SevenNet-l3i5 (machine-learned potential) run on MgAgZnSi in F-43m finished: elastic stiffness coefficient c11 = 53.82 GPa, elastic stiffness coefficient c12 = 76.89 GPa, elastic stiffness coefficient c44 = 1.80 GPa
GFN1-xTB (tight binding) run on face-centered cubic Pt finished: elastic stiffness coefficient c11 = 198.0 GPa, elastic stiffness coefficient c12 = 188.0 GPa, elastic stiffness coefficient c44 = -15.75 GPa; vs expt.: C11 = 346.7 GPa (fcc, 298 K), C12 = 250.7 GPa (cubic, single crystal), C44 = 73.4 GPa (single crystal, 300 K, inelastic X-ray scattering)